Calculated properties

- berthierite (FeSb2S4), (001)-plane biaxial strain: -1.2%: PBE0 calculated band gap 2.25 eV
- Si6GeSn5 (P3m1), -2% biaxial strain in the (0001) plane: PET-OMat-S+D3(BJ) (machine-learned potential) strain energy per atom 8.260 meV atom⁻¹, ⟨σ_∥⟩ (tension positive) -2.659 GPa
- L12 TaCo3 (Pm-3m): PBE a 3.633 Å, density 12.38 g/cm3, average nearest-neighbour interatomic distance 2.569 Å [measured: a = 3.647 Å (295 K), density = 12.25 g/cm³ (α, Cu3Au type, X-ray density, metastable phase, X-ray diffraction)]
- TaN (P-6m2), with the lattice vectors of WN: PET-OMAD-S (machine-learned potential) G_VRH 239.8 GPa, Young's modulus (Voigt–Reuss–Hill average) 598.8 GPa, elastic constant C11 719.6 GPa, elastic constant C12 264.6 GPa, elastic constant C13 192.4 GPa, elastic constant C33 833.1 GPa [measured: unstrained TaN (hexagonal): Young's modulus = 590 GPa]